| formula | space group | system | functional | remark | result | experiment |
|---|---|---|---|---|---|---|
| InSbTe<sub>3</sub> | R3m, rhombohedral | - | G0W0@r²SCAN, with spin-orbit coupling where it matters, at 300 K | - | m*<sub>DOS</sub> (holes, G0W0) 0.58 mₑ | - |
| BaFeF4 | Cmc21 | - | a switching path (energies and Berry phases in r²SCAN+rVV10) | - | ideal polarisation reversal field 31.8 MV/cm | - |
| MoFeB | Pnma | - | DFT-r2SCAN | - | largest atomic magnetic moment 2.15 Bohr magnetons; magnetisation μ<sub>0M</sub> 0.00 T; abs((N_↑ − N_↓)/(N_↑ + N_↓)) at E<sub>F</sub> 0.00 %; ferromagnetic stabilization energy relative to the lowest competing magnetic order -56 meV per magnetic atom | - |
| Er<sub>6</sub>Ga<sub>2</sub>Al | Pnma, orthorhombic | - | r²SCAN+rVV10 | - | incompressibility 63 GPa | - |
| HfZr5Si4 | P4/m | (120) surface | DFT-r2SCAN | - | E<sub>vac</sub> − E<sub>F</sub> 3.7 eV | - |
| Ag2BeGeS4 | I-4 | (103) surface | DFT-r2SCAN | - | surface energy per unit area 0.6 J/m2 | - |
| SrLu2S4 | Pnma | - | r²SCAN+rVV10 | - | vertical energy gap from the conduction band edge to the next band up 0.73 eV; minimum splitting between the top two valence bands near the VBM 0.07 eV; effective hole mass m<sub>h</sub>* along the direction of smallest mass 0.42 mₑ; hole effective mass in the heaviest direction 2.32 mₑ; depth of the highest opposite-spin valence state below the valence band maximum 0.00 eV; energy separation to the next band at the valence band maximum 0.20 eV | - |
| Sc3CuGe3 | C2/m | - | DFT-r2SCAN | - | incompressibility 103 GPa | - |
| BaAuZn<sub>2</sub>Ge | I4mm, tetragonal | - | Eliashberg theory (on r²SCAN's linear response, with PBEsol's spin-orbit correction) | - | electron–phonon coupling constant times mean square phonon energy (r2SCAN, including any spin–orbit correction) 60 meV²; ω<sub>log</sub> 9.0 meV | - |
| NbPSe | Immm, orthorhombic | - | DFT-r2SCAN | - | bulk resistivity at room temperature 56 μΩ cm | - |
| Zr8Sn4CN3 | P-3m1 | - | DFT-r2SCAN | - | bulk resistivity at room temperature 21 μΩ cm | - |
| MgZnS<sub>2</sub> | P-4m2, tetragonal | - | AMSET without the carriers' screening of phonons (r²SCAN's bands fitted to HSE06's, with spin-orbit coupling) | - | relative contribution of polar optical phonons to electron scattering in the pure crystal at 600 K 96 %; AMSET n-type PF_best/PF_worst at 600 K and the optimal doping for the best axis 1.0; n-type PF_max at 600 K (AMSET, best axis) 3.1 μW/(cm K²); σ (AMSET, n<sub>e</sub> = 10¹⁹ cm⁻³, T = 600 K) 65 S/cm; AMSET-calculated mobility at 600 K for an electron concentration of 10¹⁹ cm⁻³ 41 cm²/Vs | - |
| Ba4Zn3Ga | Pmm2 | - | r²SCAN+rVV10 | - | signed spin polarisation of the current (majority +, minority −) 0.00 %; root mean square Fermi velocity 3.37 10⁵ m/s; smallest unscreened plasma frequency for any polarisation direction 1.23 eV; ρλ product 29.8 10⁻¹⁶ Ω m²; ρλ figure of merit along the optimum axis 15.7 10⁻¹⁶ Ω m²; ρ × λ (worst-case axis) 97.2 10⁻¹⁶ Ω m² | - |
| Ba<sub>3</sub>ZnTiWO<sub>9</sub> | P3m1, trigonal | - | r²SCANh | without LO-TO splitting | top zone-centre optical mode 820 cm^-1 | - |
| Cu<sub>2</sub>GaBS<sub>4</sub> | I-4, tetragonal | - | Boltzmann equation in r²SCAN+rVV10 | - | off-diagonal share of the lattice thermal conductivity at 300 K from r2SCAN Boltzmann transport 1.50 %; lattice thermal conductivity anisotropy ratio κ<sub>max</sub>/κ<sub>min</sub> at 300 K (BTE, r2SCAN) 1.05; lattice contribution to the thermal conductivity along the least conducting axis at 300 K, calculated by solving the BTE with the r²SCAN functional 7.53 W m-1 K-1; r2SCAN Boltzmann-equation mean phonon linewidth relative to frequency at 300 K 1.76 %; average κ<sub>L</sub> at 300 K (BTE, r2SCAN) 7.66 W m-1 K-1 | - |
| KNi<sub>2</sub>In<sub>9</sub> | P6/mmm, hexagonal | - | DFT-r2SCAN | - | shear modulus of elasticity 25 GPa; E 64 GPa | - |
| CuIn<sub>2</sub>AsTe<sub>2</sub> | I-4m2, tetragonal | - | DFT-HSE06 | - | magnetic moment per atom 0.0 μB per atom | - |
| tricalcium tungstate | R-3, rhombohedral | - | r²SCAN+U | - | average volume per atom 14 Å3/atom | Ca3WO6 (P21/c): volume = 12.91 Å³/atom (diffraction) |
| CaGe4O9 | C2 | - | DFT-r2SCAN | - | average volume per atom 12 Å3/atom | - |
| beta-mercury(II) sulfide | F-43m, cubic | - | DFT-r2SCAN | - | calculated E<sub>gap</sub> 0.0 eV | HgS (F-43m): optical gap = 0.54 eV (film, absorption edge from transmission and reflection) |
| RbSbTeO<sub>6</sub> (011) | Imma, orthorhombic | - | DFT-r2SCAN | - | surface energy per unit area 1.1 J/m2 | - |
| Heusler TbCu2In | - | (110) surface plane | DFT-PBEsol | - | E<sub>vac</sub> − E<sub>F</sub> 3.6 eV | - |
| La<sub>2</sub>Rh<sub>2</sub>Sn | P4/mbm, tetragonal | - | DFT-r2SCAN | - | average volume per atom 23 Å3/atom | - |
| Ca<sub>3</sub>Ge<sub>2</sub>O<sub>7</sub> | Cmc2<sub>1</sub>, orthorhombic | - | DFT-r2SCAN | - | density ρ 4.68 g/cm3; energy above the convex hull of competing phases 82 meV/atom; cohesive energy 5.43 eV per atom | Ca3Ge2O7 (phase not stated): density = 3.63 g/cm³ |
| vanadium(IV) oxide(B) | C2/m, monoclinic | (001)-oriented surface | DFT-r2SCAN | - | E<sub>vac</sub> − E<sub>F</sub> 5.1 eV | VO2 (P21/c): work function = 4.81 eV |
| Mo<sub>3</sub>B<sub>2</sub> | P4/mbm, tetragonal | - | DFT-r2SCAN | - | density ρ 9.05 g/cm3; energy above the convex hull of competing phases 21 meV/atom; cohesive energy 6.25 eV per atom; DOS(E<sub>F</sub>) 0.47 per eV per atom | density = 9.071 g/cm³ (X-ray density) |
| tetradymite Bi<sub>2</sub>Te<sub>2</sub>S | - | - | r²SCAN+rVV10 | - | lattice thermal conductivity along the most conductive direction at 300 K (BTE, r2SCAN) 2.73 W m-1 K-1 | - |
| thorium tritelluride | P2<sub>1</sub>/m, monoclinic | - | HSE06+D3 | - | calculated E<sub>gap</sub> 0.7 eV | - |
| AlHf<sub>3</sub>N<sub>2</sub> | P6<sub>3</sub>/mmc, hexagonal | - | DFT-r2SCAN | - | density ρ 11.47 g/cm3; energy above the convex hull of competing phases 31 meV/atom; cohesive energy 6.79 eV per atom; DOS(E<sub>F</sub>) 0.28 per eV per atom | - |
| In<sub>2</sub>HfO<sub>5</sub> (013) | Pnma, orthorhombic | - | DFT-r2SCAN | - | ionisation energy 6.8 eV | - |
| Y4ZnS3 | R-3m | spin-orbit: if heavy | linear response in r²SCAN | - | dimensionless e-ph coupling constant 0.55 | - |
| monoclinic copper germanium sulphide (001) | - | - | DFT-r2SCAN | may be polar | surface energy per unit area 0.4 J/m2 | - |